Calculated properties

r²SCAN+rVV10 gives rhombohedral Cs₆OCl₄ (space group R3̄c, no. 167) a Pugh's ratio B/G of 1.81, a speed of sound (longitudinal) of 2.65 km/s, a S-wave velocity V_S of 1.50 km/s, a mean sound speed of 1.66 km/s, a Debye temperature T_D of 148 K and a κ_ph,min of 0.28 W m-1 K-1. r2SCAN predicts that orthorhombic ScCoGa₄ (space group Cmcm, no. 63) (remark: metallic, and in good metals electrons carry most of the heat) has a Pugh's ratio B/G of 2.25, a speed of sound (longitudinal) of 5.01 km/s, a S-wave velocity V_S of 2.65 km/s, a mean sound speed of 2.96 km/s, a Debye temperature T_D of 352 K and a κ_ph,min of 0.92 W m-1 K-1. r²SCAN+rVV10 predicts that monoclinic BiSnBS₄ (space group P2₁, no. 4) has a Pugh's ratio B/G of 1.68, a speed of sound (longitudinal) of 2.97 km/s, a S-wave velocity V_S of 1.71 km/s, a mean sound speed of 1.90 km/s, a Debye temperature T_D of 198 K and a κ_ph,min of 0.44 W m-1 K-1. r2SCAN gives cubic PdCu₃N (space group Pm3̄m, no. 221) (remark: metallic, and in good metals electrons carry most of the heat) a Pugh's ratio B/G of 2.75, a speed of sound (longitudinal) of 5.44 km/s, a S-wave velocity V_S of 2.69 km/s, a mean sound speed of 3.02 km/s, a Debye temperature T_D of 400 K and a κ_ph,min of 1.2 W m-1 K-1. r2SCAN gives tetragonal MnAuZn₆ (space group P4/mmm, no. 123) (remark: metallic, and in good metals electrons carry most of the heat) a Pugh's ratio B/G of 3.18, a speed of sound (longitudinal) of 4.03 km/s, a S-wave velocity V_S of 1.89 km/s, a mean sound speed of 2.13 km/s, a Debye temperature T_D of 261 K and a κ_ph,min of 0.74 W m-1 K-1. r²SCAN+rVV10 gives rhombohedral Ba₈PdPt₃ (space group R3̄m, no. 166) (remark: metallic, and in good metals electrons carry most of the heat) a Pugh's ratio B/G of 2.31, a speed of sound (longitudinal) of 2.05 km/s, a S-wave velocity V_S of 1.08 km/s, a mean sound speed of 1.20 km/s, a Debye temperature T_D of 101 K and a κ_ph,min of 0.19 W m-1 K-1. r²SCAN+rVV10 predicts that tetragonal MgZnSnSe₄ (space group I4̄, no. 82) has a Pugh's ratio B/G of 1.91, a speed of sound (longitudinal) of 3.66 km/s, a S-wave velocity V_S of 2.03 km/s, a mean sound speed of 2.26 km/s, a Debye temperature T_D of 226 K and a κ_ph,min of 0.48 W m-1 K-1. r2SCAN gives orthorhombic W₅Pt₃ (space group Cmmm, no. 65) (remark: metallic, and in good metals electrons carry most of the heat) a Pugh's ratio B/G of 2.27, a speed of sound (longitudinal) of 5.00 km/s, a S-wave velocity V_S of 2.64 km/s, a mean sound speed of 2.95 km/s, a Debye temperature T_D of 353 K and a κ_ph,min of 0.92 W m-1 K-1. r²SCAN+rVV10 predicts that orthorhombic Ba₂TiS₄ (space group Pnma, no. 62) has a Pugh's ratio B/G of 2.33, a speed of sound (longitudinal) of 3.94 km/s, a S-wave velocity V_S of 2.06 km/s, a mean sound speed of 2.30 km/s, a Debye temperature T_D of 228 K and a κ_ph,min of 0.49 W m-1 K-1. When CdO (Fm-3m) is measured, the Debye temperature is 450 K. r2SCAN gives CdO (space group Fm-3m) a Pugh's ratio B/G of 2.79, a speed of sound (longitudinal) of 5.19 km/s, a S-wave velocity V_S of 2.56 km/s, a mean sound speed of 2.87 km/s, a Debye temperature T_D of 363 K and a κ_ph,min of 1.0 W m-1 K-1. r2SCAN gives tetragonal CuCdF₄ (space group I4/mcm, no. 140) a Pugh's ratio B/G of 2.84, a speed of sound (longitudinal) of 5.17 km/s, a S-wave velocity V_S of 2.53 km/s, a mean sound speed of 2.84 km/s, a Debye temperature T_D of 368 K and a κ_ph,min of 1.1 W m-1 K-1. As measured, Cu2O (Pn-3m) has a longitudinal speed of sound of 4.5 km/s (single crystal) and a Debye temperature of 181 K (from elastic constants). r2SCAN gives cuprite Cu₂O a Pugh's ratio B/G of 17.2, a speed of sound (longitudinal) of 4.70 km/s, a S-wave velocity V_S of 1.09 km/s, a mean sound speed of 1.25 km/s, a Debye temperature T_D of 159 K and a κ_ph,min of 0.70 W m-1 K-1. r²SCAN+rVV10 gives C4H14Br2N2 (space group P21/c) a Pugh's ratio B/G of 2.81, a speed of sound (longitudinal) of 3.52 km/s, a S-wave velocity V_S of 1.73 km/s, a mean sound speed of 1.94 km/s, a Debye temperature T_D of 270 K and a κ_ph,min of 0.84 W m-1 K-1. r2SCAN predicts that orthorhombic Au₅Zn₃ (space group Cmmm, no. 65) (remark: metallic, and in good metals electrons carry most of the heat) has a Pugh's ratio B/G of 5.32, a speed of sound (longitudinal) of 3.37 km/s, a S-wave velocity V_S of 1.31 km/s, a mean sound speed of 1.48 km/s, a Debye temperature T_D of 174 K and a κ_ph,min of 0.52 W m-1 K-1. r²SCAN+rVV10 gives Cs2AgNbS4 (space group Fddd) a Pugh's ratio B/G of 2.47, a speed of sound (longitudinal) of 2.75 km/s, a S-wave velocity V_S of 1.41 km/s, a mean sound speed of 1.58 km/s, a Debye temperature T_D of 149 K and a κ_ph,min of 0.31 W m-1 K-1. r2SCAN predicts that monoclinic Ta₂Se₃ (space group P2₁/m, no. 11) (remark: metallic, and in good metals electrons carry most of the heat) has a Pugh's ratio B/G of 1.54, a speed of sound (longitudinal) of 3.70 km/s, a S-wave velocity V_S of 2.18 km/s, a mean sound speed of 2.42 km/s, a Debye temperature T_D of 264 K and a κ_ph,min of 0.60 W m-1 K-1. r²SCAN+rVV10 gives orthorhombic SrCaMgAsP (space group Cmc2₁, no. 36) a Pugh's ratio B/G of 1.41, a speed of sound (longitudinal) of 5.30 km/s, a S-wave velocity V_S of 3.19 km/s, a mean sound speed of 3.53 km/s, a Debye temperature T_D of 358 K and a κ_ph,min of 0.75 W m-1 K-1. r²SCAN+U predicts that triclinic Fe₂Ti₃V(PO₄)₆ (space group P1, no. 1) has a Pugh's ratio B/G of 2.62, a speed of sound (longitudinal) of 8.01 km/s, a S-wave velocity V_S of 4.03 km/s, a mean sound speed of 4.52 km/s, a Debye temperature T_D of 583 K and a κ_ph,min of 1.7 W m-1 K-1. r2SCAN predicts that orthorhombic LaMg₂Ir (space group Cmcm, no. 63) (remark: metallic, and in good metals electrons carry most of the heat) has a Pugh's ratio B/G of 2.45, a speed of sound (longitudinal) of 3.76 km/s, a S-wave velocity V_S of 1.94 km/s, a mean sound speed of 2.17 km/s, a Debye temperature T_D of 227 K and a κ_ph,min of 0.53 W m-1 K-1. r2SCAN gives orthorhombic TiWP₂ (space group Imm2, no. 44) (remark: metallic, and in good metals electrons carry most of the heat) a Pugh's ratio B/G of 1.63, a speed of sound (longitudinal) of 6.56 km/s, a S-wave velocity V_S of 3.81 km/s, a mean sound speed of 4.23 km/s, a Debye temperature T_D of 514 K and a κ_ph,min of 1.3 W m-1 K-1. r2SCAN predicts that YIr2P (space group I41/amd) (remark: metallic, and in good metals electrons carry most of the heat) has a Pugh's ratio B/G of 2.53, a speed of sound (longitudinal) of 5.00 km/s, a S-wave velocity V_S of 2.54 km/s, a mean sound speed of 2.85 km/s, a Debye temperature T_D of 329 K and a κ_ph,min of 0.84 W m-1 K-1. r²SCAN+rVV10 predicts that monoclinic C₇H₇ClN₂ (space group Cc, no. 9) has a Pugh's ratio B/G of 2.17, a speed of sound (longitudinal) of 4.28 km/s, a S-wave velocity V_S of 2.29 km/s, a mean sound speed of 2.55 km/s, a Debye temperature T_D of 353 K and a κ_ph,min of 1.1 W m-1 K-1. r2SCAN gives orthorhombic ScHf₃Ru₄ (space group Pmmm, no. 47) (remark: metallic, and in good metals electrons carry most of the heat) a Pugh's ratio B/G of 1.94, a speed of sound (longitudinal) of 5.21 km/s, a S-wave velocity V_S of 2.88 km/s, a mean sound speed of 3.21 km/s, a Debye temperature T_D of 374 K and a κ_ph,min of 0.93 W m-1 K-1. r2SCAN predicts that tetragonal La₃PtIn₁₁ (space group P4/mmm, no. 123) (remark: metallic, and in good metals electrons carry most of the heat) has a Pugh's ratio B/G of 1.86, a speed of sound (longitudinal) of 3.64 km/s, a S-wave velocity V_S of 2.04 km/s, a mean sound speed of 2.27 km/s, a Debye temperature T_D of 228 K and a κ_ph,min of 0.49 W m-1 K-1.